First-principles data

At the r²SCAN level, ZrAgGa2 in P4/mmm shows a lattice constant a of 4.213 Å, a cell parameter along the c axis of 3.946 Å, a ρ of 8.028 g cm⁻³ and an average nearest-neighbor distance ⟨dNN⟩ of 2.886 Å.
According to r²SCAN, CuNbO3 in C2/m (-1.5% biaxial strain in the (100) plane) has a lattice constant a of 9.596 Å, a cell length b of 8.421 Å, a cell parameter along the c axis of 6.644 Å, a ρ of 5.061 g cm⁻³, an average nearest-neighbor distance ⟨dNN⟩ of 1.837 Å and a minimum distance from O to its nearest neighbors of 1.792 Å. Measurements on CuNbO3 (C2/m) find a = 9.499, b = 8.439, c = 6.768 Å (powder X-ray diffraction, on the paper's own axes).
At the r²SCAN level, Ag2CuGaF6 in C2/m shows a lattice constant a of 6.732 Å, a cell length b of 8.553 Å, a cell parameter along the c axis of 4.976 Å, a ρ of 5.683 g cm⁻³, an average nearest-neighbor distance ⟨dNN⟩ of 1.940 Å and a lattice angle β of the conventional cell of 109.2 deg.
At the r²SCAN level, Hf5Zn in P4/mmm shows a lattice constant a of 3.183 Å, a cell parameter along the c axis of 12.43 Å, a ρ of 12.63 g cm⁻³, an average nearest-neighbor distance ⟨dNN⟩ of 3.010 Å and an average bond length from Zn to its 12 closest atoms of 2.985 Å.
According to r²SCAN, ordered SnS0.25Se0.25Te0.5 in R3m (pressure: 3 GPa) has a lattice constant a of 4.276 Å, a cell parameter along the c axis of 41.50 Å, a ρ of 6.378 g cm⁻³, an average nearest-neighbor distance ⟨dNN⟩ of 2.986 Å and an average distance from the Sn site to its 6 nearest neighbors of 3.017 Å.
At the r²SCAN level, MoN2 in P63/mmc (pressure: 20 GPa) shows a lattice constant a of 2.852 Å, a cell parameter along the c axis of 7.655 Å, a ρ of 7.635 g cm⁻³, an average nearest-neighbor distance ⟨dNN⟩ of 1.593 Å, a minimum distance from N to its nearest neighbors of 1.361 Å and a largest N–ligand distance in the first coordination shell of 1.361 Å.
According to HSE06, Sr2CdAsSb in Cmc21 (+1.5% biaxial strain parallel to (010)) has a lattice constant a of 4.657 Å, a cell length b of 16.95 Å, a cell parameter along the c axis of 8.156 Å, a ρ of 4.998 g cm⁻³, an average nearest-neighbor distance ⟨dNN⟩ of 2.946 Å and a minimum distance from Cd to its nearest neighbors of 2.759 Å.
At the r2SCAN+D3(BJ) level, AgNCO in Cmcm shows a lattice constant a of 3.615 Å, a cell length b of 10.96 Å, a cell parameter along the c axis of 5.841 Å, a ρ of 4.304 g cm⁻³ and an average nearest-neighbor distance ⟨dNN⟩ of 1.437 Å. As measured, it has a = 3.88, b = 10.752, c = 5.804 Å (crystal structure redetermination, on the paper's own axes) and a density of 4.107 g/cm³ (orthorhombic, single crystal, X-ray density, X-ray diffraction).
According to r²SCAN, AgAlS2 in Pna21 (pressure: 2 GPa) has a lattice constant a of 6.520 Å, a cell length b of 7.934 Å, a cell parameter along the c axis of 6.414 Å, a ρ of 3.983 g cm⁻³, an average nearest-neighbor distance ⟨dNN⟩ of 2.305 Å and a minimum distance from S to its nearest neighbors of 2.235 Å. Experiment gives AgAlS2 (chalcopyrite, I-42d) at ambient pressure a density of 3.94 g/cm³.
According to r2SCAN+D3(BJ), 1T-HfS2 in P-3m1 (+0.75% uniaxial strain along [11-20]) has a lattice constant a of 3.623 Å, a cell parameter along the c axis of 5.857 Å, a ρ of 6.025 g cm⁻³, an average nearest-neighbor distance ⟨dNN⟩ of 2.532 Å, a minimum distance from S to its nearest neighbors of 2.532 Å and a largest S–ligand distance in the first coordination shell of 2.539 Å. Experimentally, unstrained HfS2 (CdI2 type, P-3m1) has a = 3.635 Å. Experimentally, unstrained HfS2 (P-3m1) has a density of 6.18 g/cm³ (pycnometry).
At the r²SCAN level, LiGaSeS in I212121 (+1.5% biaxial strain parallel to (001)) shows a lattice constant a of 5.742 Å, a cell length b of 5.874 Å, a cell parameter along the c axis of 10.35 Å, a ρ of 3.573 g cm⁻³, an average nearest-neighbor distance ⟨dNN⟩ of 2.368 Å and a largest S–ligand distance in the first coordination shell of 2.474 Å.
At the r2SCAN+rVV10 level, ottemannite Sn2S3 (-0.5% biaxial strain parallel to (001)) shows a lattice constant a of 8.927 Å, a cell length b of 3.741 Å, a cell parameter along the c axis of 14.16 Å, a ρ of 4.687 g cm⁻³, an average nearest-neighbor distance ⟨dNN⟩ of 2.558 Å and a minimum distance from Sn to its nearest neighbors of 2.511 Å. When Sn2S3 (Pnma) is measured, a = 8.878, b = 3.751, c = 14.02 Å (diffraction, on the paper's own axes). When unstrained Sn2S3 (ottemannite, Pnma) is measured, the density is 4.806 g/cm³ (calculated from X-ray cell).
At the r²SCAN level, Zr3MoRh2 in P4/mmm shows a lattice constant a of 3.318 Å, a cell parameter along the c axis of 9.783 Å, a ρ of 8.872 g cm⁻³ and an average nearest-neighbor distance ⟨dNN⟩ of 2.828 Å.
At the HSE06 level, InAl3P2Sb2 in Cm (+2% biaxial strain in the (001) plane) shows a lattice constant a of 14.03 Å, a cell length b of 4.274 Å, a cell parameter along the c axis of 7.165 Å, a ρ of 3.945 g cm⁻³, an average nearest-neighbor distance ⟨dNN⟩ of 2.483 Å and a minimum distance from Al to its nearest neighbors of 2.389 Å.
According to HSE06, SrTe in P63/mmc (pressure: 3 GPa) has a lattice constant a of 4.527 Å, a cell parameter along the c axis of 7.938 Å, a ρ of 5.073 g cm⁻³, an average nearest-neighbor distance ⟨dNN⟩ of 3.282 Å, a minimum distance from Te to its nearest neighbors of 3.282 Å and a largest Te–ligand distance in the first coordination shell of 3.282 Å. Measurements on SrTe (rock-salt, Fm-3m) at ambient pressure find a density of 4.83 g/cm³.
At the r²SCAN level, Ti2FeIr2PdAl2 in P-4m2 (+1% biaxial strain parallel to (001)) shows a lattice constant a of 4.257 Å, a cell parameter along the c axis of 6.192 Å, a ρ of 10.30 g cm⁻³, an average nearest-neighbor distance ⟨dNN⟩ of 2.607 Å, a minimum distance from Ti to its nearest neighbors of 2.583 Å and a largest Ti–ligand distance in the first coordination shell of 3.211 Å.
At the r²SCAN level, K2UO4 in I4/mmm shows a lattice constant a of 4.340 Å, a cell parameter along the c axis of 13.20 Å, a ρ of 5.078 g cm⁻³ and an average nearest-neighbor distance ⟨dNN⟩ of 2.212 Å. When K2UO4 (I4/mmm) is measured, a = 4.335, c = 13.13 Å (diffraction).
According to r²SCAN, Li5NBr2 in Immm has a lattice constant a of 3.891 Å, a cell length b of 6.019 Å, a cell parameter along the c axis of 11.73 Å, a ρ of 2.521 g cm⁻³, an average nearest-neighbor distance ⟨dNN⟩ of 2.105 Å and a minimum distance from N to its nearest neighbors of 1.912 Å. As measured, Li5NBr2 (Immm) has a = 6.024, b = 11.796, c = 3.907 Å (powder X-ray diffraction, on the paper's own axes).
According to r²SCAN, Be2Cd3Se2Te3 in Imm2 (pressure: 2 GPa) has a lattice constant a of 4.131 Å, a cell length b of 4.164 Å, a cell parameter along the c axis of 30.68 Å, a ρ of 5.638 g cm⁻³, an average nearest-neighbor distance ⟨dNN⟩ of 2.528 Å and an average distance from the Be site to its 4 nearest neighbors of 2.433 Å.
At the r²SCAN level, Cs2Cd2SnTe4 in C2/m (-2% axial strain in the [100] direction) shows a lattice constant a of 17.06 Å, a cell length b of 4.735 Å, a cell parameter along the c axis of 9.023 Å, a ρ of 5.368 g cm⁻³, an average nearest-neighbor distance ⟨dNN⟩ of 3.106 Å and a minimum distance from Te to its nearest neighbors of 2.768 Å.
According to HSE06, CdAlSbSe in R3m (-3% biaxial strain parallel to (0001)) has a lattice constant a of 4.221 Å, a cell parameter along the c axis of 21.66 Å, a ρ of 5.071 g cm⁻³, an average nearest-neighbor distance ⟨dNN⟩ of 2.532 Å, a minimum distance from Al to its nearest neighbors of 2.425 Å and a largest Al–ligand distance in the first coordination shell of 2.610 Å.
According to r²SCAN, HfCoPt2 in P4/mmm has a lattice constant a of 3.909 Å, a cell parameter along the c axis of 3.944 Å, a ρ of 17.29 g cm⁻³, an average nearest-neighbor distance ⟨dNN⟩ of 2.764 Å and an average bond length from Co to its 12 closest atoms of 2.772 Å.
At the r²SCAN level, ZrGa2Al in I-4m2 shows a lattice constant a of 3.887 Å, a cell parameter along the c axis of 9.140 Å, a ρ of 6.197 g cm⁻³ and an average nearest-neighbor distance ⟨dNN⟩ of 2.748 Å.
At the r²SCAN level, ZrTi2O in Cmmm shows a lattice constant a of 4.665 Å, a cell length b of 8.398 Å, a cell parameter along the c axis of 3.024 Å, a ρ of 5.690 g cm⁻³, an average nearest-neighbor distance ⟨dNN⟩ of 2.145 Å and an average bond length from Ti to its 2 closest atoms of 2.083 Å.
At the PBEsol level, NaAuTe in P63mc shows a lattice constant a of 4.629 Å, a cell parameter along the c axis of 8.381 Å, a ρ of 7.423 g cm⁻³ and an average nearest-neighbor distance ⟨dNN⟩ of 2.892 Å.
According to HSE06+D3, GaCl2I in C2/m (pressure: 3 GPa) has a lattice constant a of 11.27 Å, a cell length b of 6.871 Å, a cell parameter along the c axis of 7.054 Å, a ρ of 3.906 g cm⁻³, an average nearest-neighbor distance ⟨dNN⟩ of 2.245 Å and a minimum distance from I to its nearest neighbors of 2.450 Å.
At the PBEsol level, V6Ga2C in Immm (remark: doubtful: the cell's symmetry or starting geometry may have kept it from a lower structure) shows a lattice constant a of 5.708 Å and a cell length b of 5.736 Å.
At the r²SCAN level, MgCdO2 in R3m (at 8 GPa) shows a lattice constant a of 3.283 Å, a cell parameter along the c axis of 16.82 Å, a ρ of 5.354 g cm⁻³, an average nearest-neighbor distance ⟨dNN⟩ of 1.981 Å, a minimum distance from Mg to its nearest neighbors of 1.904 Å and a largest Mg–ligand distance in the first coordination shell of 1.980 Å.
According to r²SCAN, Y3PdAl5 in P-62m has a lattice constant a of 6.992 Å, a cell parameter along the c axis of 4.382 Å, a ρ of 4.547 g cm⁻³ and an average nearest-neighbor distance ⟨dNN⟩ of 2.792 Å.
At the r²SCAN level, YNiAl5 in P4/mmm shows a lattice constant a of 4.201 Å, a cell parameter along the c axis of 6.806 Å, a ρ of 3.905 g cm⁻³ and an average nearest-neighbor distance ⟨dNN⟩ of 2.615 Å.
According to r²SCAN, Zr3N2 in R-3m (+2.4% axial strain in the [1-100] direction) has a lattice constant a of 3.320 Å, a cell parameter along the c axis of 23.52 Å, a ρ of 6.793 g cm⁻³, an average nearest-neighbor distance ⟨dNN⟩ of 2.294 Å, a minimum distance from N to its nearest neighbors of 2.294 Å and a largest N–ligand distance in the first coordination shell of 2.339 Å.
According to HSE06, ordered Mg0.4Cd0.6S0.6Te0.4 in R3m has a lattice constant a of 4.300 Å, a cell parameter along the c axis of 52.96 Å, a ρ of 4.331 g cm⁻³, an average nearest-neighbor distance ⟨dNN⟩ of 2.572 Å, a minimum distance from S to its nearest neighbors of 2.447 Å and a largest S–ligand distance in the first coordination shell of 2.598 Å.